Computed values

As measured, CaC2 (P-1) has a volume of 16.32 Å³/atom (diffraction). Calculations on calcium dicarbide (CaC₂) in #166 with r²SCAN yield a volume of 16.9 Å³ per atom.